Simulation summary

layered perovskite Rb2MgF4 was studied in r²SCAN+rVV10, where its volume equals 15.8 Å3/atom.

Within r²SCAN+rVV10, Ba2CdBi2 [Ibam] is found to have a volume of 39.3 Å3/atom.

pyrochlore Lu2Ru2O7 was studied in r²SCAN, where its volume equals 11.5 Å3/atom.

ZrPt [Cmcm] was studied in PBE, where its volume equals 19.4 Å3/atom. Measurements on ZrPt (Pm-3m) find a volume of 18.13 Å³/atom (diffraction).

K2NiVF6 [Fm-3m] was studied in r²SCAN, where its volume equals 13.4 Å3/atom.

PbSb2O6-type strontium metaantimonate was studied in r²SCAN+U, where its volume equals 14.5 Å3/atom. As measured, SrSb2O6 (P-31m) has a volume of 14.35 Å³/atom (294 K, diffraction).

Within PBEsol, NbV2Al [Fm-3m] is found to have a volume of 14.8 Å3/atom.

Li3B [Fm-3m] was studied in PBE, where its volume equals 11.3 Å3/atom.

Within PBE, Ba2PdO2I2 [I4/mmm] is found to have a volume of 29.1 Å3/atom.

Within r²SCAN, P4N3Cl11 [P1] is found to have a volume of 28.0 Å3/atom.

Ba2Sb [I422] was studied in r²SCAN, where its volume equals 44.0 Å3/atom.

Within r²SCAN, CaNi12 [I4/mmm] is found to have a volume of 11.9 Å3/atom.

Within r²SCAN, LaAg3(PO4)3 [Fm-3c] is found to have a volume of 14.2 Å3/atom.

Within r²SCAN, CaTaSiO5 [C2/c] is found to have a volume of 12.3 Å3/atom.

Within r²SCAN+D4, hydrogen phosphide [R3m] is found to have a volume of 16.3 Å3/atom.

CrMoO4 [Pnc2] was studied in r²SCAN, where its volume equals 10.4 Å3/atom.

ordered Cs0.5Rb0.5Te [P-6m2] was studied in r²SCAN, where its volume equals 51.7 Å3/atom.

Within r²SCAN, VMoSi4 [P4/mmm] is found to have a volume of 13.0 Å3/atom.

Rb34Sr7S24 [P1] was studied in r²SCAN, where its volume equals 37.2 Å3/atom.

Within r²SCAN+U+rVV10, RbVMoCl6 [P1] is found to have a volume of 28.4 Å3/atom.

KCr3S5 [C2/m] was studied in r²SCAN, where its volume equals 19.1 Å3/atom.

RbCuBr3 [Pbcn] was studied in r²SCAN+rVV10, where its volume equals 28.9 Å3/atom.

Within r²SCAN+rVV10, dirubidium manganese tetrachloride [I4/mmm] is found to have a volume of 28.5 Å3/atom. Experiment gives it a volume of 29.40 Å³/atom (diffraction).

Within optB86b-vdW, antimony(V) chloride [P63/mmc] is found to have a volume of 31.1 Å3/atom. Experimentally, it has a volume of 32.43 Å³/atom (diffraction).

α-quartz silicon(IV) oxide [P3221] (non-spin-polarized) was studied in r²SCAN, where its volume equals 12.6 Å3/atom. Experiment gives SiO2 (P3121) a volume of 12.58 Å³/atom (diffraction).

Within PBE, Gd3Zn11 [Immm] is found to have a volume of 18.3 Å3/atom. When it is measured, the volume is 18.25 Å³/atom (diffraction).

NiO [Fm-3m] was studied in r²SCAN+rVV10, where its volume equals 8.9 Å3/atom. When it is measured, the volume is 9.12 Å³/atom (diffraction).

TiRu3B [Pm-3m] was studied in r²SCAN, where its volume equals 13.1 Å3/atom.

Within r²SCAN+rVV10, NiIBr [Pnma] is found to have a volume of 25.4 Å3/atom.

Mg2CdSb2 [P3m1] was studied in r²SCAN+rVV10, where its volume equals 26.1 Å3/atom.

chalcopyrite ZnSnP2 [I-42d] was studied in r²SCAN, where its volume equals 22.6 Å3/atom.

Tl2CaO2 [P-3m1] was studied in r²SCAN+rVV10, where its volume equals 18.9 Å3/atom.